[PET-OMat-S (machine-learned potential)] trigonal LaAu2AgGa2 (P-3m1): elastic tensor component C44 = 25.78 GPa, Poisson's ratio νH in the Hill approximation = 0.350, longitudinal sound velocity vl (polycrystalline) = 3.392 km/s, shear sound speed (polycrystalline) = 1.628 km/s, elastic Debye temperature θD = 197.7 K
[PET-OMAD-S (machine-learned potential)] rhombohedral In5Al2N3P4 (R3m): elastic tensor component C44 = 33.24 GPa, Poisson's ratio νH in the Hill approximation = 0.313, estimated Vickers hardness (empirical correlation) = 5.737 GPa, longitudinal sound velocity vl (polycrystalline) = 5.376 km/s, shear sound speed (polycrystalline) = 2.803 km/s, elastic Debye temperature θD = 347.1 K
[PBEsol] LaCoH6 (R-3m): elastic tensor component C44 = 45.26 GPa, ω_max(Γ) of the simulation cell = 1928 cm-1, Poisson's ratio νH in the Hill approximation = 0.229, longitudinal sound velocity vl (polycrystalline) = 5.241 km/s, shear sound speed (polycrystalline) = 3.106 km/s, elastic Debye temperature θD = 511.5 K
[PBEsol] rhombohedral ordered GeS0.25Te0.75 (R3m): elastic tensor component C44 = 46.81 GPa, Poisson's ratio νH in the Hill approximation = 0.232, longitudinal sound velocity vl (polycrystalline) = 3.800 km/s, shear sound speed (polycrystalline) = 2.246 km/s, elastic Debye temperature θD = 253.4 K
[PET-MAD-S 1.6 (machine-learned potential)] Po (R-3m): elastic tensor component C44 = 21.57 GPa, Poisson's ratio νH in the Hill approximation = 0.420, longitudinal sound velocity vl (polycrystalline) = 2.392 km/s, shear sound speed (polycrystalline) = 0.888 km/s, elastic Debye temperature θD = 90.22 K
[PET-OMat-S (machine-learned potential)] MnCu4In3 (P3m1): elastic tensor component C44 = 10.74 GPa, Poisson's ratio νH in the Hill approximation = 0.408, longitudinal sound velocity vl (polycrystalline) = 3.362 km/s, shear sound speed (polycrystalline) = 1.327 km/s, elastic Debye temperature θD = 173.1 K
[MACE-MPA-0 (machine-learned potential)] trigonal Nb3Ta2Mo4 (P-3m1): elastic tensor component C44 = 112.2 GPa, Poisson's ratio νH in the Hill approximation = 0.368, longitudinal sound velocity vl (polycrystalline) = 5.588 km/s, shear sound speed (polycrystalline) = 2.550 km/s, elastic Debye temperature θD = 332.8 K
[PBEsol] antiperovskite Co4N: elastic tensor component C44 = 88.49 GPa, largest single-site spin moment (m_max) = 1.899 μ_B, Poisson's ratio νH in the Hill approximation = 0.308, longitudinal sound velocity vl (polycrystalline) = 6.916 km/s, shear sound speed (polycrystalline) = 3.644 km/s, elastic Debye temperature θD = 565.4 K [measured: Co4N (Pm-3m): ordered moment 1.43 μB (film, for Co, 300 K, XMCD)]
[PET-OMat-S (machine-learned potential)] trigonal Cs2LiCoI6 (P-3m1): elastic tensor component C44 = 0.97 GPa, Poisson's ratio νH in the Hill approximation = 0.282
[r²SCAN] trigonal ordered Hg0.375Zn0.625S0.75Te0.25 (P3m1): elastic tensor component C44 = 18.59 GPa, Poisson's ratio νH in the Hill approximation = 0.335, longitudinal sound velocity vl (polycrystalline) = 3.915 km/s, shear sound speed (polycrystalline) = 1.950 km/s, elastic Debye temperature θD = 225.5 K
[MACE-MPA-0 (machine-learned potential)] trigonal PtCu5Co4 (P3m1): elastic tensor component C44 = 47.26 GPa, Poisson's ratio νH in the Hill approximation = 0.327, longitudinal sound velocity vl (polycrystalline) = 4.909 km/s, shear sound speed (polycrystalline) = 2.489 km/s, elastic Debye temperature θD = 361.5 K
[MACE-MPA-0 (machine-learned potential)] tetragonal LiCd2GaS4 (I-4): elastic tensor component C44 = 28.60 GPa, Poisson's ratio νH in the Hill approximation = 0.305, longitudinal sound velocity vl (polycrystalline) = 4.406 km/s, shear sound speed (polycrystalline) = 2.332 km/s, elastic Debye temperature θD = 272.3 K
[MACE-MPA-0 (machine-learned potential)] NpS2 (P4/nmm): elastic tensor component C44 = 52.08 GPa, Poisson's ratio νH in the Hill approximation = 0.289, longitudinal sound velocity vl (polycrystalline) = 4.104 km/s, shear sound speed (polycrystalline) = 2.234 km/s, elastic Debye temperature θD = 275.0 K
[PET-MAD-S 1.6 (machine-learned potential)] trigonal KMgIrCl6 (P312): elastic tensor component C44 = 9.62 GPa, Poisson's ratio νH in the Hill approximation = 0.280, longitudinal sound velocity vl (polycrystalline) = 3.330 km/s, shear sound speed (polycrystalline) = 1.842 km/s, elastic Debye temperature θD = 204.4 K
[PET-OMat-S (machine-learned potential)] tetragonal Ni2CuGa (P4/mmm), with the lattice vectors of Ni2CuSn: elastic tensor component C44 = 57.12 GPa, Poisson's ratio νH in the Hill approximation = 0.260, longitudinal sound velocity vl (polycrystalline) = 4.290 km/s, shear sound speed (polycrystalline) = 2.444 km/s, elastic Debye temperature θD = 341.1 K
[MACE-MPA-0 (machine-learned potential)] tetragonal Zr2CoPtCu2In2 (P-4m2), with the lattice vectors of Zr2CoPtCu2Al2: elastic tensor component C44 = 108.7 GPa, Poisson's ratio νH in the Hill approximation = 0.385, longitudinal sound velocity vl (polycrystalline) = 5.410 km/s, shear sound speed (polycrystalline) = 2.337 km/s, elastic Debye temperature θD = 316.3 K
[SevenNet-l3i5 (machine-learned potential)] CoNi4 (I4/mmm): elastic tensor component C44 = 132.8 GPa, Poisson's ratio νH in the Hill approximation = 0.310, longitudinal sound velocity vl (polycrystalline) = 6.203 km/s, shear sound speed (polycrystalline) = 3.257 km/s, elastic Debye temperature θD = 491.1 K
[PET-OMat-S (machine-learned potential)] trigonal CCrMo (P3m1): elastic tensor component C44 = 82.94 GPa, Poisson's ratio νH in the Hill approximation = 0.292, longitudinal sound velocity vl (polycrystalline) = 7.043 km/s, shear sound speed (polycrystalline) = 3.816 km/s, elastic Debye temperature θD = 565.5 K
[SevenNet-0 (machine-learned potential)] trigonal ordered Zn0.25Cd0.75S0.875Se0.125 (P3m1): elastic tensor component C44 = 14.16 GPa, Poisson's ratio νH in the Hill approximation = 0.364, longitudinal sound velocity vl (polycrystalline) = 4.059 km/s, shear sound speed (polycrystalline) = 1.878 km/s, elastic Debye temperature θD = 215.1 K
[SevenNet-l3i5 (machine-learned potential)] hexagonal Zr2FeAs2 (P63/mmc) (remark: doubtful: it relaxed to a cell whose proportions differ from the given one's by over 8%): elastic tensor component C44 = 74.19 GPa, Poisson's ratio νH in the Hill approximation = 0.357, longitudinal sound velocity vl (polycrystalline) = 5.298 km/s, shear sound speed (polycrystalline) = 2.495 km/s, elastic Debye temperature θD = 319.9 K
[MACE-MPA-0 (machine-learned potential)] tetragonal Ru3Co3Pt2Ni2 (P4mm): elastic tensor component C44 = 139.6 GPa, Poisson's ratio νH in the Hill approximation = 0.295, longitudinal sound velocity vl (polycrystalline) = 5.514 km/s, shear sound speed (polycrystalline) = 2.974 km/s, elastic Debye temperature θD = 422.3 K
[SevenNet-l3i5 (machine-learned potential)] MnNi2Co (I4/mmm): elastic tensor component C44 = 124.6 GPa, Poisson's ratio νH in the Hill approximation = 0.323
[SevenNet-l3i5 (machine-learned potential)] hexagonal LuZnGe (P63/mmc), with the lattice vectors of LaZnGe: elastic tensor component C44 = 5.52 GPa, Poisson's ratio νH in the Hill approximation = 0.368, longitudinal sound velocity vl (polycrystalline) = 2.760 km/s, shear sound speed (polycrystalline) = 1.262 km/s, elastic Debye temperature θD = 148.0 K
[r²SCAN] cubic Cr4AgZnO8 (F-43m): elastic tensor component C44 = 69.51 GPa, Poisson's ratio νH in the Hill approximation = 0.386, longitudinal sound velocity vl (polycrystalline) = 6.713 km/s, shear sound speed (polycrystalline) = 2.892 km/s, elastic Debye temperature θD = 440.1 K